Computed values

compound & symmetry & case & observed & theory & remark & result \\
\hline
SrZrO3 & Cmcm & (010) surface, ending in O over Zr2O2 and, on the other side, ending in Sr2O2 over O & - & r²SCAN & - & mean surface energy 1.26 J/m²; filled surface states above valence top 0.73 eV; empty surface states below conduction bottom 0.39 eV; mean tensile surface stress averaged over directions 1.6 N/m \\
rhombohedral NiFeP2O8 & R3 & (01-12) slab, terminated by 2 Ni over 2 O & - & r²SCAN & - & work function 6.9 eV \\
TiCu3 & Pmmn & (010) surface, ending in half a plane of Cu over TiCu & - & r²SCAN & - & work function 4.5 eV \\
trigonal BiBaSbO6 & P-31c & V_{O}, atomic chemical potentials pinned by the products of host decomposition & - & r2SCAN with HSE06 band edges & further charges may be stable & formation energy with Fermi level at valence band top (charge +2) -1.61 eV; formation energy with Fermi level at valence band top (charge +1) -0.04 eV; formation energy with Fermi level at valence band top (charge 0) 1.82 eV \\
InCuGeSe$_{4}$ & I-4, no. 82 & Nd-for-In substitution & - & r2SCAN+rVV10 with HSE06 band edges & - & zero phonon line (hole capture at charge -2) 1.36 eV; relaxation energy (hole capture at charge -2) 0.38 eV; mean phonon energy (hole capture at charge -2) 14 meV; lower bound on the Huang Rhys factor (hole capture at charge -2) 26.2; classical barrier to nonradiative capture (hole capture at charge -2) 0.65 eV; emission peak if radiative (hole capture at charge -2) 0.99 eV \\
CsAu2F7 & C2/c & S on F's site, site 4e at 0 0.68 0.25, in the growth that favours it most & - & r2SCAN with HSE06 band edges & - & formation energy with Fermi level at valence band top (charge +1) 2.84 eV; formation energy with Fermi level at valence band top (charge 0) 4.70 eV; formation energy with Fermi level at valence band top (charge -1) 7.92 eV \\
tetragonal MoGdO4 & I41/amd & (101) slab, terminated by Gd over 2 O, from the bulk band edges & - & HSE06 & - & electron affinity 1.8 eV \\
monoclinic AuSbO3 & C2/m & Cl_{O}, 4i site, fractional coordinates 0.45, 0, 0.68, in equilibrium with the competing phases the host would decompose into & - & r2SCAN with HSE06 band edges & further charges may be stable; The perfect crystal gains by a distortion that a defect or a carrier set off in another calculation, so it is probably unstable at 0 K, and these numbers are for the undistorted form & formation energy with Fermi level at valence band top (charge 0) 2.96 eV \\
Os2RbO6 β-pyrochlore & - & (210) slab, terminated by Os2O2 over O & - & r²SCAN & - & work function 5.3 eV \\
AgInS2 & Pna2_1, orthorhombic & Tb substituting for Ag & - & r2SCAN with HSE06 band edges & further charges may be stable; 4f levels left out & transition level above valence band (+2/+1) 1.51 eV; transition level below conduction band (+2/+1) 0.10 eV; transition level above valence band (+1/0) 1.58 eV; transition level below conduction band (+1/0) 0.02 eV \\
AgIn0.5Ga0.5Se2 & I-42d & random alloy & undoped AgIn0.5Ga0.5Se2 (alloy, I-42d): band gap 1.4 eV (optical transmission edge) & HSE06 & - & calculated band gap 1.1 eV \\
monoclinic Sr5Ge2N6 & C2/c & V_{Sr}, 8f (0.16, 0.41, 0.72) & - & HSE06 & further charges may be stable & transition level above valence band (-1/-2) 0.70 eV; transition level below conduction band (-1/-2) 1.81 eV \\
triclinic V4Bi6CaO20 & P-1 & Co_{V}, 2i site at (0.34, 0.38, 0.25) & - & HSE06 & - & transition level above valence band (+1/0) 0.30 eV; transition level below conduction band (+1/0) 3.68 eV; transition level above valence band (0/-1) 0.66 eV; transition level below conduction band (0/-1) 3.32 eV; transition level above valence band (-1/-2) 1.56 eV; transition level below conduction band (-1/-2) 2.42 eV \\
NZP-type CdZr4P6O24 & - & (0001) slab, terminated by Zr over 3 O & - & r²SCAN & - & outer atoms move out from slab middle (Zr) -0.61 Å \\
Ir0.5Rh0.5Si & Pnma & statistically disordered mixed crystal & - & r²SCAN & - & mixing energy -8.3 meV/atom; interaction parameter -0.066 eV per shared site; density 10.51 g/cm³; volume above Vegard's law -0.1 % \\
orthorhombic Ca4CN4 & Pnma & Mg_{Ca}, Wyckoff position 4c at (0.11, 0.25, 0.17), growth conditions giving the defect its lowest formation energy & - & r2SCAN with HSE06 band edges & - & formation energy with Fermi level in mid gap 0.10 eV \\
tetragonal SnMnGeO6 & P42nm & (101) slab, terminated by O over MnO, from the bulk band edges & - & HSE06 & - & ionization potential 8.6 eV \\
tetragonal Os4NdB4 & P42/n & (100) slab, terminated by B over B and Os & - & r²SCAN & - & outer atoms move out from slab middle (B) -0.34 Å \\
Ruddlesden-Popper IrSr2O4 & - & (103) slab, terminated by SrO (out of Sr2IrO2) over O, SrIrO (out of Sr2IrO2), O, O, Sr2IrO2, O, O, Sr2IrO2 and O & - & r²SCAN & - & tensile surface stress averaged over directions 0.9 N/m \\
zircon-type HfSiO4 & - & Au hopping between interstitial positions, singly positive & - & HSE06 & - & migration barrier (along [0 0 1]) 0.15 eV \\
triclinic SrZrP2O8 & P-1 & (001) slab, terminated by 2 O over P & - & r²SCAN & - & filled surface states above valence top 0.42 eV; tensile surface stress averaged over directions 0.9 N/m \\
BaAg2Ge2 & I4/mmm & (112) surface, ending in Ge over BaAg2 & - & r²SCAN & - & outer atoms move out from slab middle (Ge) 0.04 Å \\
Ge0.875Cd0.125Se & Pnma & statistically disordered mixed crystal & - & r2SCAN+rVV10 & The cell didn't keep the structure that is given, since its atoms moved up to 1.0 Å from their sites, the atoms of one kind of site moved 0.71 Å together and it was strained by 10%, so its values are those of a distorted form & formation energy -0.2 eV/atom \\
CoAsS & Pmn21 & (001) surface, ending in As over Co & - & r²SCAN & - & work function 4.9 eV \\